{"compound": "CuO", "space_group": "P63mc", "method": "WC", "remark": "doubtful: it includes the strain energy of another functional's geometry", "ΔEf [eV atom⁻¹]": -0.43, "experimental value": "CuO (monoclinic, C2/c): formation enthalpy = -155.2 kJ/mol (298 K)"}
{"compound": "CaBaZr2O6", "space_group": "P4mm", "method": "DFT (r2SCAN)", "remark": "doubtful: it includes the strain energy of another functional's geometry", "ΔEf [eV atom⁻¹]": -3.54}
{"compound": "HfSn3O8", "space_group": "P2", "method": "optB88-vdW", "remark": "doubtful: it includes the strain energy of another functional's geometry", "ΔEf [eV atom⁻¹]": -2.23}
{"compound": "TaW2MoN4", "space_group": "P3m1", "method": "DFT (PBE)", "remark": "doubtful: it includes the strain energy of another functional's geometry", "ΔEf [eV atom⁻¹]": -0.21}
{"compound": "Bi5SbSe4Te5", "space_group": "Cm", "method": "MACE-MPA-0 (machine-learned potential)", "ΔEf [eV atom⁻¹]": -0.31}
{"compound": "In2SbI", "space_group": "P6_3mc", "method": "DFT (LDA)", "remark": "doubtful: it includes the strain energy of another functional's geometry", "ΔEf [eV atom⁻¹]": -0.15}
{"compound": "Mg2CdZnO4", "space_group": "C2/m", "method": "DFT (r2SCAN)", "remark": "doubtful: it includes the strain energy of another functional's geometry", "ΔEf [eV atom⁻¹]": -2.16}
{"compound": "InGaS3", "space_group": "P6_3/mmc", "method": "DFT (PBEsol)", "ΔEf [eV atom⁻¹]": -0.53}
{"compound": "TiMoC", "space_group": "R3m", "method": "DFT (LDA)", "remark": "doubtful: it includes the strain energy of another functional's geometry", "ΔEf [eV atom⁻¹]": -0.44}
{"compound": "rock-salt hafnium mononitride", "space_group": "Fm-3m", "method": "DFT (PBE)", "ΔEf [eV atom⁻¹]": -1.73, "experimental value": "formation enthalpy = -373.6 kJ/mol (cubic, 298 K)"}
{"compound": "K2TiCl6", "space_group": "P21/c", "method": "DFT (r2SCAN)", "ΔEf [eV atom⁻¹]": -2.07, "experimental value": "K2TiCl6 (Fm-3m): formation enthalpy = -1761 kJ/mol (powder, 298.15 K, National Bureau of Standards evaluation of thermochemical measurements)"}
{"compound": "ZrSi2CGe2", "space_group": "P3m1", "method": "DFT (PBEsol)", "ΔEf [eV atom⁻¹]": 0.11}
{"compound": "Cd2MnZnTe4", "space_group": "Cm", "method": "DFT (PBE)", "remark": "doubtful: it includes the strain energy of another functional's geometry", "ΔEf [eV atom⁻¹]": -0.35}
{"compound": "AuPdSn2", "space_group": "P-31m", "method": "DFT (PBEsol)", "ΔEf [eV atom⁻¹]": -0.38}
{"compound": "CaCdF4", "space_group": "P4/nmm", "method": "PET-MAD-S 1.6+D3(BJ) (machine-learned potential)", "ΔEf [eV atom⁻¹]": -3.13}
{"compound": "B2 TiPd", "method": "DFT (r2SCAN)", "remark": "doubtful: it includes the strain energy of another functional's geometry", "ΔEf [eV atom⁻¹]": -0.47}
{"compound": "HfZrTiN3", "space_group": "Imm2", "method": "DFT (PBE)", "ΔEf [eV atom⁻¹]": -1.71}
{"compound": "NiAs-type titanium monoantimonide", "method": "DFT (PBEsol)", "ΔEf [eV atom⁻¹]": -0.51, "experimental value": "formation enthalpy = -140.6 kJ/mol, or -0.7286 eV/atom (combustion calorimetry)"}
{"compound": "Na2GaBC2", "space_group": "P-6m2", "method": "DFT (PBEsol)", "remark": "doubtful", "ΔEf [eV atom⁻¹]": 0.47}
{"compound": "In5PAs4", "space_group": "I-4m2", "method": "DFT (r2SCAN)", "ΔEf [eV atom⁻¹]": -0.38}
{"compound": "Cs6Cl5Br", "space_group": "Cmmm", "method": "DFT (PBE)", "remark": "doubtful: it includes the strain energy of another functional's geometry", "ΔEf [eV atom⁻¹]": -1.91}
{"compound": "HfZr2N3", "space_group": "C2/c", "method": "DFT (PBEsol)", "ΔEf [eV atom⁻¹]": -1.98}
{"compound": "tungsten(IV) selenide", "system": "2D sheet", "method": "optB88-vdW", "ΔEf [eV atom⁻¹]": -0.46}
{"compound": "Ni2AlGe", "space_group": "Fm-3m", "method": "PW91", "ΔEf [eV atom⁻¹]": -0.36}
{"compound": "Mg2Zn2S3Se", "space_group": "P3m1", "method": "PBE+D3(BJ)", "remark": "doubtful: it includes the strain energy of another functional's geometry", "ΔEf [eV atom⁻¹]": -1.09}
{"compound": "L12 Ni3Ge", "method": "DFT (r2SCAN)", "remark": "doubtful: it includes the strain energy of another functional's geometry", "ΔEf [eV atom⁻¹]": -0.24, "experimental value": "formation enthalpy = -117 kJ/mol"}
{"compound": "SmNi3Ga2", "space_group": "P-62m", "method": "DFT (PBE)", "ΔEf [eV atom⁻¹]": -0.54}
{"compound": "diphosphorus pentaselenide", "space_group": "Fdd2", "method": "DFT (PBEsol)", "ΔEf [eV atom⁻¹]": 0.13}
{"compound": "Ge7Si", "space_group": "Pmn2_1", "method": "DFT (PBEsol)", "ΔEf [eV atom⁻¹]": 0.02}
{"compound": "Cd6SeTe5", "space_group": "P-3m1", "method": "PBEsol+D3", "remark": "doubtful: it includes the strain energy of another functional's geometry", "ΔEf [eV atom⁻¹]": -0.30}
{"compound": "MgGeCS", "space_group": "Pmm2", "method": "rev-vdW-DF2", "ΔEf [eV atom⁻¹]": -0.13}
{"compound": "Cs3KAg2Bi2", "space_group": "Pm", "method": "DFT (PBE)", "ΔEf [eV atom⁻¹]": -0.33}